Computed values

compound & space group & observed & method & volume per atom [Å³/atom] \\
\hline
tetragonal ScCoGa5 & P4/mmm & - & r2SCAN & 15.8 \\
Lu3Ir3Ga8 & Immm & - & r2SCAN & 17.4 \\
monoclinic NaMnO2 & P21/c & NaMnO2 (C2/m): volume 10.70 Å³/atom (diffraction) & r2SCAN+U & 10.6 \\
Na4AgBr5 & I4/mmm & - & r2SCAN+rVV10 & 25.0 \\
TlAuS2 & C2/m & - & r2SCAN & 27.7 \\
triclinic NiVOF5 & P1 & - & r2SCAN+U+rVV10 & 11.4 \\
monoclinic Ag2V4O11 & Cm & Ag2V4O11 (C2/m): volume 12.13 Å³/atom (diffraction) & r2SCAN & 13.3 \\
ZrCl4 & P2/c & ZrCl4 (Pa-3): volume 27.48 Å³/atom (diffraction) & PBE & 35.8 \\
Cs3YF6 & I4/mmm & volume 23.21 Å³/atom (diffraction) & HSE06 & 26.5 \\
cubic Zr8H9 & F-43m & - & PBEsol & 12.3 \\
GeB2O3F2 & C2/m & - & r2SCAN+D4 & 11.9 \\
monoclinic TmScTeS2 & C2/m & - & r2SCAN & 27.0 \\
monoclinic Sr2MnIF5 & C2/m & - & r2SCAN & 18.2 \\
rhombohedral K2Mo4O11 & R-3c & - & r2SCAN & 12.0 \\
tetragonal ScGeTe & P4/nmm & - & r2SCAN & 22.3 \\
tetragonal CaCdF4 & I41/amd & - & r2SCAN & 13.2 \\